CuCrTiSe₄ (Ima2, orthorhombic) by DFT (PBEsol) → volume 19.7 Å³ per atom
Fe₂CoCu (P2/m, monoclinic), +1.2% biaxial strain in the (001) plane by EAM (force field) → volume 11.8 Å³ per atom
MgCd₃S₂Se₂ (Amm2, orthorhombic), -2.4% biaxial strain in the (010) plane by DFT (PBEsol) → volume 25.2 Å³ per atom
BaCaZr₂O₆ (P4/mmm, tetragonal), at 2 GPa by rigid-ion Morse (force field) → volume 14.2 Å³ per atom
W₂O₃S₃ (Cmm2, orthorhombic) by PET-MAD-S 1.6 (machine-learned potential) → volume 24.6 Å³ per atom
Mn₆IrNiN₂ (P4/mmm, tetragonal) by DFT (PBE) → volume 10.5 Å³ per atom
Sc₂Pt₈GaSb (R3m, rhombohedral), at 3 GPa by PET-OMAD-S (machine-learned potential) → volume 17.1 Å³ per atom
Au (Fm-3m), +0.8% biaxial strain in the (001) plane by DFT (PBEsol) → volume 17.0 Å³ per atom [expt.: unstrained Au (Fm-3m): volume 16.88 Å³/atom (293 K, diffraction)]
Sr₂HfTiO₆ (I4/m, tetragonal), +1.5% biaxial strain in the (001) plane by DFT (PBE) → volume 13.3 Å³ per atom
PbZrS₃ (Pnma, orthorhombic), -1.2% biaxial strain in the (010) plane by PET-OMAD-S (machine-learned potential) → volume 22.7 Å³ per atom [expt.: unstrained PbZrS3 (Pnma): volume 23.63 Å³/atom (diffraction)]
GaInO₃ (R32, rhombohedral), +1.5% uniaxial strain along [0001] by DFT (PBEsol) → volume 11.3 Å³ per atom [expt.: unstrained GaInO3 (P63/mmc): volume 11.42 Å³/atom (diffraction)]
C54 TiSi2 (Fddd), +1% uniaxial strain along [010] by PET-OMat-S (machine-learned potential) → volume 14.3 Å³ per atom [expt.: unstrained TiSi2 (Fddd): volume 14.14 Å³/atom (diffraction)]
WMoO₆ (Amm2, orthorhombic), at 6 GPa by MACE-MPA-0 (machine-learned potential) → volume 14.0 Å³ per atom
MgHgSe₂ (R3m, rhombohedral), -1.6% biaxial strain in the (0001) plane by vdW-DF-C09 → volume 27.5 Å³ per atom
YH₃ (Fm3̄m, cubic), +2.4% biaxial strain in the (001) plane by PET-OMat-S (machine-learned potential) → volume 8.7 Å³ per atom [expt.: unstrained YH3 (P-3c1): volume 9.57 Å³/atom (diffraction)]
YIn2GaO6 (R3), +2% uniaxial strain along [1-100] by DFT (PBE) → volume 12.8 Å³ per atom